First-principles data

Pb3Bi(PO4)3 (Cc)
functional: DFT-HSE06
computed energy gap: 5.08 eV

chromium(III) sulfate (Cr2(SO4)3) (R-3)
functional: r2SCAN+rVV10
lattice parameter a: 8.077 Å
lattice parameter c: 21.991 Å
experiment: a = 8.132, c = 21.943 Å (hexagonal)

orthorhombic barium orthosilicate
functional: SCAN
cell volume per atom: 15.9 Å³/atom
experiment: volume = 15.84 Å³/atom (diffraction)

spinel CdSc2S4
functional: DFT (LDA)
enthalpy of formation: -1.64 eV atom⁻¹

alpha-dysprosium(III) sulfide
functional: rVV10
enthalpy of formation: -2.17 eV atom⁻¹

Ba4Ge3S9Cl2 (P63)
functional: DFT-HSE06
computed energy gap: 3.86 eV
experiment: band gap = 2.91 eV (hexagonal)

FeB-type LaSi (Pnma)
functional: r2SCAN+D3
enthalpy of formation: -0.82 eV atom⁻¹
experiment: formation enthalpy = -130 kJ/mol (298 K)

L10 iron platinum (P4/mmm)
functional: DFT-r2SCAN
magnetization M: 1.79 μB/atom
experiment: net moment = 1.7 μB/atom

Ba2BiInS5 (Cmc21), on the r2SCAN+rVV10 structure
functional: r2SCANh
computed energy gap: 2.35 eV
experiment: band gap = 1.55 eV

gallium fluoride (GaF3) (R-3c)
functional: r2SCAN0
computed min. direct gap: 9.38 eV
experiment: band gap = 9.8 eV

AlB2-type CrB2 (P6/mmm)
functional: PBE0
cell volume per atom: 7.9 Å³/atom
experiment: volume = 7.82 Å³/atom (diffraction)

K2ZnSn2Se6 (P4/ncc)
functional: r2SCAN+D4
lattice parameter a: 8.199 Å
lattice parameter c: 19.623 Å
experiment: a = 8.151, c = 19.57 Å (293 K, diffraction)

chalcopyrite manganese germanium diarsenide
functional: AM05
enthalpy of formation: 0.10 eV atom⁻¹

C16 Zr2Ni (I4/mcm)
functional: LAK
incompressibility: 112 GPa
experiment: bulk modulus = 119 GPa (CuAl2 (C16) type, extrapolated to 0 K)

TiFe (Pm-3m)
functional: DFT-PBE
rigidity modulus μ of the isotropic aggregate: 98.6 GPa
orientation-averaged Young's modulus: 253 GPa
Poisson's ratio of a randomly oriented polycrystal: 0.282
stiffness matrix element C11: 386 GPa
stiffness matrix element C12: 97.1 GPa
stiffness matrix element C13: 97.1 GPa
experiment: C11 = 310 GPa (B2 (CsCl type), ultrasonic resonance and velocity), C12 = 86 GPa (B2 (CsCl type), ultrasonic resonance and velocity)

CuHg(SeO3)2 (P21/c)
functional: MS2
site-resolved spin magnetic moment of Cu: 0.69 μB

Mg48Si34O85(OH)62 (Pm)
functional: DFT-PBE
incompressibility: 57 GPa

α-cesium chloride (Pm-3m)
functional: DFT (LDA)
remark: without LO-TO splitting
highest optical phonon frequency at Γ: 111 cm^-1
experiment: CsCl (Pm-3m): highest zone-centre phonon = 101 cm⁻¹ (film, far-infrared transmission)

cubic BAs (F-43m)
functional: PBE+D3
static dielectric constant: 9.8

tetragonal CsAuI3 perovskite
functional: rev-vdW-DF2
cell volume per atom: 40.7 Å³/atom
experiment: volume = 41.49 Å³/atom (297 K, diffraction)

CsCl-type cesium bromide (Pm-3m)
functional: RPBE
cell volume per atom: 48.0 Å³/atom

zinc-blende gallium phosphide
functional: revPBE+D3
zone-center TO phonon frequency: 367 cm^-1
experiment: zone-centre TO phonon = 367 cm⁻¹ (300 K)

PbCuAsS3 (Pmn21)
functional: revPBE+D3
cell volume per atom: 21.3 Å³/atom
experiment: volume = 22.49 Å³/atom (diffraction)

cubic cesium hexabromostannate, structure from r2SCAN with the rVV10 vdW correction
functional: PBEsol-1/2
computed energy gap: 2.28 eV